Simulation summary

Mg6ZnO7 (R-3m), +2% uniaxial strain along [11-20], other dimensions held
functional: PBEsol
harmonic average of the effective mass of holes over crystal directions: 1.617 m_0
strain energy per atom: 3.655 meV/atom
σ (uniaxial, tension positive): 6.112 GPa

PbFCl-type ClFSr
functional: PBE+D3(BJ)
cell volume per atom: 20 Å³/atom
lab value: volume = 19.74 Å³/atom (diffraction)

ordered InTe0.5Se0.5 (P-6m2)
functional: r2SCAN+D3(BJ)
cell volume per atom: 33 Å³/atom

cubic BZO, at 4 GPa
functional: PBE
calculated electronic band gap: 3.3 eV
lab value: BaZrO3 (cubic perovskite, Pm-3m) at ambient pressure: band gap = 5.3 eV

ordered ZnSe0.25S0.75 (P-43m)
functional: r2SCAN
remark: without LO-TO splitting
highest optical phonon frequency at Γ: 312 cm⁻¹

hafnium dioxide (P42/nmc), -1.5% biaxial strain in the (001) plane
functional: PBE
m_e*: 0.90 m_0

Ba2CaO6Te (I4/m)
functional: GLLB-SC
calculated electronic band gap: 6.3 eV

KNbS3 (R3m), +1.5% uniaxial strain along [0001]
functional: PBE
strain energy per atom: 0.693 meV/atom
σ (uniaxial, tension positive): 0.761 GPa

AlGaInN3 (Cmc21), +1% biaxial strain in the (010) plane
functional: PBEsol
cell volume per atom: 12 Å³/atom

T-lanthanum copper oxide (I4/mmm), +2% biaxial strain in the (001) plane
functional: PBE
cell volume per atom: 14 Å³/atom
lab value: unstrained La2CuO4 (Cmce): volume = 13.58 Å³/atom (diffraction)

InSc2 (P63/mmc)
functional: PBE+rVV10L
density of states within about 0.2 eV of the Fermi energy: 1.366 states/eV per atom

LaYLu2O6 (Pm)
functional: PBEsol
remark: doubtful: it includes the strain energy of another functional's geometry
E_f: -3.7 eV/atom